DFT results

InGa2PBi2 in P3m1 by GGA-PBEsol -> C33 89.90 GPa, C44 16.54 GPa, νH 0.320, speed of sound (longitudinal, polycrystalline) 3.255 km s⁻¹, polycrystalline shear wave velocity 1.674 km s⁻¹, Debye temperature (elastic) 180.7 K
Zn5Se2S2Te in Imm2 by PET-OMAD-S+D3(BJ) (machine-learned potential) -> Voigt–Reuss–Hill shear modulus 28.53 GPa, modulus of elasticity (Hill average) 75.24 GPa, maximum zone-centre vibrational frequency of the computational cell 332.8 cm⁻¹, mixing energy relative to Zn5Se4Te and Zn5S4Te in the Imm2 structure 3.479 meV/atom, νH 0.319, speed of sound (longitudinal, polycrystalline) 4.513 km s⁻¹
Zr4GeSi in I422 by GGA-PBEsol -> ΔHf -0.83 eV atom⁻¹
Mn2InGa in P4/mmm by r²SCAN (remark: doubtful) -> volume per atom 16.4 Å^3/atom
IrPd3Cu4 in P4/mmm by r2SCAN+SOC -> volume per atom 13.2 Å^3/atom
Y4O4I3Br in Cm by HSE06+D3(BJ) -> theoretical band gap 4.10 eV
NiSiS3 in C2/m by rVV10 (remark: without LO-TO splitting) -> highest optical phonon frequency at Γ 554 cm⁻¹
Co2Al3 in P-3m1 by SevenNet-l3i5 (machine-learned potential) -> ΔHf -0.57 eV atom⁻¹
ScMnRuSi2 in I-4m2 by MACE-MPA-0 (machine-learned potential) -> volume per atom 15.5 Å^3/atom
ordered Na0.5Li0.5O in P-6m2 by AM05 (remark: doubtful: it includes the strain energy of another functional's geometry) -> mixing energy relative to LiO and NaO in the P-6m2 structure 175.7 meV/atom
Lu2NS in R3m by PET-OMat-S (machine-learned potential) -> ΔHf -1.84 eV atom⁻¹
Sn7Ge4Si in P3m1, biaxial ε∥ = +0.8%, (0001) plane by r²SCAN -> perpendicular strain ε⊥ along the (0001) normal -0.414 %
Sn6Si5Ge in Cm by r²SCAN -> volume per atom 27.3 Å^3/atom
CaMg2SeS2 in Immm by HSE06 -> theoretical band gap 3.73 eV
ordered InTe0.5S2.5 in P1 by r²SCAN (remark: doubtful) -> hole conductivity effective mass (directional harmonic mean) 3.006 m₀
ordered PbSe0.5Te0.5 in P4/nmm, biaxial ε∥ = +0.8%, (001) plane by HSE06 -> theoretical band gap 0.87 eV; vs experiment: unstrained PbSe0.5Te0.5 (alloy, Fm-3m): band gap = 0.3 eV (300 K, optical gap)
HfPtS2 in R-3m by GGA-PBEsol -> ρλ perpendicular to the c-axis 14.11 10⁻¹⁶ Ω m², ρ × λ parallel to the c axis 11.54 10⁻¹⁶ Ω m²
B2 rhodium aluminide in Pm-3m by SCAN -> N(E) within ~0.2 eV of EF 0.235 states/eV per atom, avg. Fermi velocity vF 6.067 10⁵ m/s
Pt2Al3 in P-3m1 by r2SCAN+D3(BJ) -> ΔHf -1.07 eV atom⁻¹; vs experiment: formation enthalpy = -475 kJ/mol (quoted from the de Boer and Pretorius compilations)
SrZnGa in P63/mmc by GGA-PBEsol -> lowest zone-centre optic mode frequency (negative when imaginary) 63.35 cm⁻¹
IrAg2CuAl4 in P3m1, +1.6% uniaxial strain along [11-20], other dimensions held by r²SCAN -> N(E) within ~0.2 eV of EF 0.229 states/eV per atom, ΔE vs. the undeformed cell 2.645 meV/atom, tension-positive uniaxial stress 3.207 GPa
Al8P4As3Sb in P3m1, -1.5% axial strain in the [11-20] direction by r²SCAN (remark: without LO-TO splitting) -> highest optical phonon frequency at Γ 468 cm⁻¹
Mg5STe4 in I-4m2 by rMGGAC -> hole conductivity effective mass (directional harmonic mean) 0.617 m₀
magnesium metavanadate in C2/m, biaxial ε∥ = -2.4%, (010) plane by r²SCAN -> lowest zone-centre optic mode frequency (negative when imaginary) 117.9 cm⁻¹